Within GGA-PBE, trigonal Sr$_{3}$Ti$_{2}$SnO$_{9}$ (space group P$\bar{3}$m1) is found to have a calculated density of 5.380 g/cm³, an average nearest-neighbor distance of 2.138 Å, an a of 5.651 Å, a length of lattice vector c of 6.934 Å and a mean Sr-site bond distance (CN = 8) of 2.814 Å. Within GGA-PBEsol, NaGa2 (space group I4/mmm) is found to have a calculated density of 4.607 g/cm³, an average nearest-neighbor distance of 2.899 Å, an a of 2.943 Å, a length of lattice vector c of 13.52 Å and a mean Ga-site bond distance (CN = 12) of 2.995 Å. Within GGA-PBEsol, cubic Co$_{3}$GaN (space group Pm$\bar{3}$m) is found to have a calculated density of 8.571 g/cm³, an average nearest-neighbor distance of 2.001 Å, an a of 3.696 Å and a mean Co-site bond distance (CN = 2) of 1.848 Å. Measurements on Y (P63/mmc) at ambient pressure find a density of 4469 kg/m³ (293 K). Within GGA-PBEsol, cubic Y (space group Im$\bar{3}$m) (pressurized to 6 GPa) is found to have a calculated density of 5.339 g/cm³, an average nearest-neighbor distance of 3.300 Å and a min. NN distance for Y of 3.300 Å. Within GGA-PBEsol, tetragonal Sr$_{3}$MgFe$_{2}$O$_{6}$ (space group P4/mmm) is found to have a calculated density of 5.202 g/cm³, an average nearest-neighbor distance of 2.112 Å, an a of 3.919 Å, a length of lattice vector c of 10.29 Å and a mean Mg-site bond distance (CN = 4) of 1.960 Å. hexagonal TiMo$_{3}$Te$_{8}$ (space group P$\bar{6}$m2) was studied in rev-vdW-DF2, where its calculated density equals 7.305 g/cm³, its average nearest-neighbor distance equals 2.743 Å, its a equals 3.572 Å, its length of lattice vector c equals 27.91 Å and its mean Ti-site bond distance (CN = 6) equals 2.759 Å. Within r²SCAN, tetragonal Ir$_{2}$NiSi$_{6}$ (space group I4/mmm) is found to have a calculated density of 7.769 g/cm³, an average nearest-neighbor distance of 2.400 Å, an a of 3.941 Å, a length of lattice vector c of 16.84 Å and a mean Ir-site bond distance (CN = 8) of 2.450 Å. orthorhombic CoIrNiAl (space group Pmmm) was studied in GGA-PBEsol, where its calculated density equals 11.66 g/cm³, its average nearest-neighbor distance equals 2.559 Å, its a equals 3.585 Å, its b-axis length equals 3.652 Å, its length of lattice vector c equals 3.663 Å and its mean Ir-site bond distance (CN = 12) equals 2.569 Å. Measurements on unstrained ScN (cubic, Fm-3m) find a density of 4.21 g/cm³ (theoretical (fully dense) density). Within GGA-PBE, rock-salt ScN (+1% biaxial strain parallel to (001)) is found to have a calculated density of 4.185 g/cm³, an average nearest-neighbor distance of 2.247 Å, a shortest bond length from N to its first coordination sphere of 2.247 Å, a longest N–X distance (X = first-shell neighbor) of 2.282 Å and a lattice strain perpendicular to the (001) planes of -0.536 %. Within GGA-PBEsol, Cr3GaP (space group Pm-3m) is found to have a calculated density of 5.650 g/cm³, an average nearest-neighbor distance of 2.288 Å, an a of 4.225 Å and a mean P-site bond distance (CN = 6) of 2.113 Å. orthorhombic W$_{2}$MoReTe$_{8}$ (space group Pmm2) was studied in r2SCAN+rVV10, where its calculated density equals 8.949 g/cm³, its average nearest-neighbor distance equals 2.706 Å, its a equals 3.497 Å, its b-axis length equals 14.38 Å, its length of lattice vector c equals 6.164 Å and its mean Te-site bond distance (CN = 3) equals 2.729 Å. Within rev-vdW-DF2, rhombohedral Ge$_{2}$Sc$_{2}$Te$_{5}$ (space group R3m) is found to have a calculated density of 5.592 g/cm³, an average nearest-neighbor distance of 2.842 Å, an a of 4.086 Å, a length of lattice vector c of 53.81 Å and a mean Sc-site bond distance (CN = 6) of 2.928 Å. Within GGA-PBE, orthorhombic RuPdSi$_{2}$ (space group Pmn2$_{1}$) is found to have a calculated density of 7.719 g/cm³, an average nearest-neighbor distance of 2.424 Å, an a of 3.122 Å, a b-axis length of 5.619 Å, a length of lattice vector c of 6.466 Å and a mean Ru-site bond distance (CN = 10) of 2.670 Å. When Ba2ScNbO6 (Fm-3m) is measured, a = 8.234 Å (X-ray powder diffraction). Within GGA-PBE, double perovskite Ba$_{2}$ScNbO$_{6}$ (space group Fm$\bar{3}$m) is found to have a calculated density of 5.931 g/cm³, an average nearest-neighbor distance of 2.207 Å, an a of 8.289 Å and a mean Sc-site bond distance (CN = 6) of 2.134 Å. When InN (P63mc) is measured, the density is 6810 kg/m³ (wurtzite, 300 K) and a = 3.545, c = 5.703 Å (wurtzite, 298 K). Within r²SCAN, wurtzite InN (space group P6$_{3}$mc) is found to have a calculated density of 6.838 g/cm³, an average nearest-neighbor distance of 2.164 Å, an a of 3.551 Å, a length of lattice vector c of 5.729 Å and a mean In-site bond distance (CN = 4) of 2.166 Å. Within GGA-PBEsol, hexagonal Ga$_{3}$PAs$_{2}$ (space group P6$_{3}$mc) is found to have a calculated density of 4.958 g/cm³, an average nearest-neighbor distance of 2.401 Å, an a of 3.936 Å and a length of lattice vector c of 19.47 Å. Within GGA-PBEsol, Fe4Co3Pd (space group Im-3m) is found to have a calculated density of 9.013 g/cm³, an average nearest-neighbor distance of 2.475 Å, an a of 5.715 Å and a mean Pd-site bond distance (CN = 8) of 2.475 Å. Within rev-vdW-DF2, Nb2Sn2S5Se3 (space group Cm) is found to have a calculated density of 4.846 g/cm³, an average nearest-neighbor distance of 2.519 Å, an a of 24.33 Å, a b-axis length of 3.599 Å, a length of lattice vector c of 6.641 Å and an interaxial angle β in the conventional cell of 104.8 degrees. Within GGA-PBEsol, monoclinic CSi$_{4}$ (space group C2) is found to have a calculated density of 2.684 g/cm³, an average nearest-neighbor distance of 2.044 Å, an a of 10.95 Å, a b-axis length of 4.992 Å, a length of lattice vector c of 7.800 Å and an interaxial angle β in the conventional cell of 133.8 degrees. Experiment gives BaSe2 (ThC2 type, C2/c) a density of 4.94 g/cm³ (X-ray diffraction). Within PBE+D3(BJ), tetragonal BaSe$_{2}$ (space group I4/mmm) is found to have a calculated density of 5.118 g/cm³, an average nearest-neighbor distance of 2.723 Å, an a of 4.392 Å, a length of lattice vector c of 9.933 Å and a mean Ba-site bond distance (CN = 8) of 3.333 Å. MgZn2Te3 (space group Imm2) was studied in LDA, where its calculated density equals 5.160 g/cm³, its average nearest-neighbor distance equals 2.627 Å, its a equals 4.317 Å, its b-axis length equals 13.02 Å, its length of lattice vector c equals 6.161 Å and its mean Te-site bond distance (CN = 4) equals 2.658 Å. monoclinic TiSiO$_{4}$ (space group P2$_{1}$) was studied in GGA-PBE, where its calculated density equals 2.021 g/cm³, its average nearest-neighbor distance equals 1.697 Å, its a equals 5.676 Å, its b-axis length equals 5.264 Å, its length of lattice vector c equals 7.697 Å and its interaxial angle β in the conventional cell equals 90.02 degrees. Within GGA-PBEsol, tetragonal NbIrCoAl (space group P4mm) is found to have a calculated density of 11.40 g/cm³, an average nearest-neighbor distance of 2.540 Å, an a of 2.838 Å, a length of lattice vector c of 6.705 Å and a mean Nb-site bond distance (CN = 14) of 2.843 Å. In experiments on TiO2 (I41/amd), the density is 3.87 g/cm³ (anatase, specific gravity) and a = 3.785, c = 9.513 Å (anatase, powder, diffraction database). Within GGA-PBE, anatase TiO$_{2}$ is found to have a calculated density of 3.777 g/cm³, an average nearest-neighbor distance of 1.948 Å, an a of 3.803 Å, a length of lattice vector c of 9.713 Å and a mean Ti-site bond distance (CN = 6) of 1.967 Å. When SnO (P4/nmm) is measured, the density is 6.45 g/cm³ (given as specific gravity). Within r2SCAN+rVV10, cubic SnO (space group Fm$\bar{3}$m) is found to have a calculated density of 6.907 g/cm³, an average nearest-neighbor distance of 2.530 Å, an a of 5.060 Å and a min. NN distance for Sn of 2.530 Å. Within GGA-PBEsol, orthorhombic MoWN$_{2}$ (space group Pmm2) is found to have a calculated density of 12.75 g/cm³, an average nearest-neighbor distance of 2.161 Å, an a of 2.846 Å, a b-axis length of 2.854 Å, a length of lattice vector c of 4.933 Å and a mean Mo-site bond distance (CN = 6) of 2.186 Å. tetragonal SnGeS$_{2}$ (space group P4/nmm) was studied in rev-vdW-DF2, where its calculated density equals 4.509 g/cm³, its average nearest-neighbor distance equals 2.651 Å, its a equals 4.758 Å, its length of lattice vector c equals 8.310 Å and its mean S-site bond distance (CN = 4) equals 2.651 Å. When unstrained InP (zincblende, F-43m) is measured, the density is 4.78 g/cm³. Within GGA-PBE, zinc-blende InP (space group F$\bar{4}$3m) (-0.5% biaxial strain parallel to (001)) is found to have a calculated density of 4.594 g/cm³, an average nearest-neighbor distance of 2.577 Å, a shortest bond length from P to its first coordination sphere of 2.577 Å, a longest P–X distance (X = first-shell neighbor) of 2.577 Å and a lattice strain perpendicular to the (001) planes of 0.525 %. CsLiO (space group Cmcm) was studied in GGA-PBEsol, where its calculated density equals 3.411 g/cm³, its average nearest-neighbor distance equals 2.140 Å, its b-axis length equals 10.79 Å, its length of lattice vector c equals 5.300 Å and its mean Li-site bond distance (CN = 2) equals 1.769 Å. Within GGA-PBE, orthorhombic HfTa (space group Cmmm) is found to have a calculated density of 14.87 g/cm³, an average nearest-neighbor distance of 2.960 Å, an a of 3.429 Å, a b-axis length of 4.825 Å, a length of lattice vector c of 4.853 Å and a mean Ta-site bond distance (CN = 10) of 3.057 Å. Within r²SCAN, orthorhombic LaBi$_{2}$AlO$_{6}$ (space group Pmn2$_{1}$) is found to have a calculated density of 7.287 g/cm³, an average nearest-neighbor distance of 1.976 Å, an a of 10.80 Å, a b-axis length of 5.315 Å, a length of lattice vector c of 5.399 Å and a mean Bi-site bond distance (CN = 6) of 2.469 Å. Within r²SCAN, orthorhombic SiSn (space group I2$_{1}$2$_{1}$2$_{1}$) is found to have a calculated density of 4.540 g/cm³, an average nearest-neighbor distance of 2.505 Å, an a of 5.981 Å, a b-axis length of 5.991 Å, a length of lattice vector c of 11.98 Å and a mean Sn-site bond distance (CN = 4) of 2.696 Å.